Computed values

Formula & Space group & Theory & Atomic volume [Å³/atom] & observed \\
\hline
monoclinic Fe3Ga5O12 & P2_1, no. 4 & r2SCAN meta-GGA & 10.3 & - \\
monoclinic W3Sn2 & P2_1/m, no. 11 & r2SCAN meta-GGA & 20.8 & - \\
monoclinic Zn2SiO4 & P2_1/c, no. 14 & r2SCAN meta-GGA & 10.6 & Zn2SiO4 (R-3): volume = 12.52 Å³/atom (diffraction) \\
triclinic Cu2TiO4 & P-1, no. 2 & r2SCAN+U+rVV10 & 10.5 & - \\